* Pd2Hg2PbTe in Cmcm: r2SCAN meta-GGA atomic volume 23.4 A^3/atom
* (10-10)-oriented rhombohedral Si5O(PO4)6 surface in #148: r²SCAN+rVV10 (remark: perhaps lowered by a distortion) γ_surf 1.39 J/m2
* Mg2SiO4 in Imma: HSE06 hybrid DFT atomic volume 9.6 A^3/atom [experiment: Mg2SiO4 (Pnma): volume = 10.34 Å³/atom (296 K, diffraction)]
* (11-1)-oriented monoclinic Mg34SiTe36 surface in #6: r²SCAN+rVV10 γ_surf 0.51 J/m2
* BaTiO3 in R-3: HSE06 hybrid DFT computed electronic band gap 5.27 eV [experiment: BaTiO3 (P4mm): band gap = 3.1 eV (undoped, approximate)]
* orthorhombic CsNO3 in #59: r²SCAN+rVV10 net magnetic moment μ 0.00 μ_B/atom
* (11-21)-oriented hexagonal Ca3SnO surface in #194: r2SCAN meta-GGA ionization energy 2.56 eV
* Bi2SiO5 in Cmc21: HSE06 hybrid DFT formation energy -1.82 eV atom⁻¹